First-principles data

* rhombohedral CaMgTe₂ in R-3m: r2SCAN meta-GGA atomic volume 29.3 Å³/atom
* Ti3Pt in Pm-3n, +1% biaxial strain in the (111) plane: HSEsol+SOC atomic volume 15.4 Å³/atom; vs measured: unstrained Ti3Pt (Pm-3n): volume 15.91 Å³/atom (diffraction)
* cubic indium antimonate in F-43m: MS-PBEl atomic volume 30.1 Å³/atom
* Hf2Nb2Cu in I4/mmm: OFR2 atomic volume 17.9 Å³/atom
* hexagonal K₂HfH₆ in P-62m, under biaxial strain of +1% in the (0001) plane: rSCAN atomic volume 12.6 Å³/atom
* rhombohedral ordered GeS₀.₅Te₀.₅ in R-3m: DFT (PBEsol) atomic volume 22.2 Å³/atom
* trigonal Hg₃Zn₅S₅Se₃ in P3m1: r2SCAN+rVV10 atomic volume 22.6 Å³/atom
* trigonal B₃GaP₄ in P3m1: GFN1-xTB (tight binding) atomic volume 14.5 Å³/atom
* orthorhombic Cd₅Hg₂S₆Se in Imm2, under uniaxial strain of +1% in the [100] direction: HSE06 hybrid DFT atomic volume 26.2 Å³/atom
* tetragonal Fe₆GaGe in P4/mmm: r2SCAN meta-GGA atomic volume 12.2 Å³/atom
* cubic AuCu₇ in Fm-3m: r2SCAN+rVV10 atomic volume 12.2 Å³/atom
* orthorhombic Hf₃Rh₆Zn₂Ga in Immm, pressure: 10 GPa: PET-OMAD-S (machine-learned potential) atomic volume 14.2 Å³/atom
* monoclinic CdBr₃ in C2: DFT (PBEsol) atomic volume 36.1 Å³/atom
* rhombohedral La₂LuAlO₆ in R-3: r2SCAN meta-GGA atomic volume 12.7 Å³/atom
* tetragonal W₂Ni₆Mg₃Zn in I4mm: DFT (PBEsol) atomic volume 12.9 Å³/atom
* W2SnSe4STe in Cm: rVV10 atomic volume 24.4 Å³/atom
* rhombohedral LaRhH₆ in R-3m: r2SCAN meta-GGA atomic volume 9.2 Å³/atom
* tetragonal CrCoPd₂ in P4/mmm: DFT (PBEsol) (remark: doubtful) atomic volume 13.1 Å³/atom
* tetragonal Mg₂LaY₃ in P4/mmm: HSE06 hybrid DFT atomic volume 30.7 Å³/atom
* rhombohedral BaPdZn₂ in R-3m: r2SCAN meta-GGA atomic volume 24.1 Å³/atom
* tetragonal Al₄NP₂Sb in P-4m2: HSE06 hybrid DFT atomic volume 19.0 Å³/atom
* NaLiCdO2 in P3m1, -3% biaxial strain in the (11-20) plane: r2SCAN+D4 atomic volume 11.8 Å³/atom
* Ti3In in Fmmm: HSE06 hybrid DFT atomic volume 17.9 Å³/atom
* trigonal HfMoS₃Te in P3m1, pressure: 1 GPa: r2SCAN+D3(BJ) atomic volume 20.8 Å³/atom
* cubic NiCuTe in F-43m, under biaxial strain of -2% in the (001) plane: r2SCAN+SOC atomic volume 16.4 Å³/atom
* monoclinic Mg₂HgO₃ in C2/c: r2SCAN meta-GGA atomic volume 11.2 Å³/atom
* Y3InAg2 in P-3m1: PET-OMAD-S (machine-learned potential) atomic volume 23.9 Å³/atom
* tetragonal Li₄Cu in I4/mmm: BEEF-vdW atomic volume 16.7 Å³/atom
* hexagonal Al₄SiC₄, under uniaxial strain of +1.5% in the [11-20] direction: r2SCAN meta-GGA atomic volume 11.3 Å³/atom; vs measured: unstrained Al4SiC4 (P63mc): volume 11.20 Å³/atom (298 K, diffraction)
* rhombohedral CdHgZn₂S₄ in R3m, under uniaxial strain of -3% in the [11-20] direction: MACE-MPA-0 (machine-learned potential) atomic volume 23.1 Å³/atom
* rhombohedral ordered PbS₀.₅Te₀.₅ in R-3m: r2SCAN meta-GGA atomic volume 30.5 Å³/atom
* hexagonal Fr₆Se₂IBr in P-6m2, under biaxial strain of +1% in the (0001) plane: PET-MAD-S 1.6 (machine-learned potential) atomic volume 60.7 Å³/atom